formula & symmetry & observed & theory & remark & volume [Å³ per atom] \\
\hline
ScFeAl$_{2}$ & P4/mmm & - & r2SCAN meta-GGA & - & 15.9 \\
Zr$_{6}$Co$_{4}$AgAu & I4/mmm & - & EAM (force field) & - & 17.7 \\
AgAl & Pm$\bar{3}$m & AgAl (R-3m): volume 17.18 Å³/atom (diffraction) & DFT-LDA & - & 15.8 \\
Sr$_{4}$AsP$_{3}$F$_{4}$ & Cm & - & GGA-PBEsol & doubtful: it relaxed to a cell whose proportions differ from the given one's by over 8% & 19.1 \\
RuPd3Si2Ge2 & Pm & - & vdW-DF-cx & - & 15.1 \\
TaPtIn & F-43m & - & r2SCAN+SOC & - & 20.0 \\
Hf$_{6}$GaBi$_{2}$ & P$\bar{6}$2m & - & HSE06 hybrid DFT & - & 22.0 \\
Mg$_{2}$Ta$_{2}$O$_{7}$ & P$\bar{1}$ & - & HSE06 hybrid DFT & - & 12.6 \\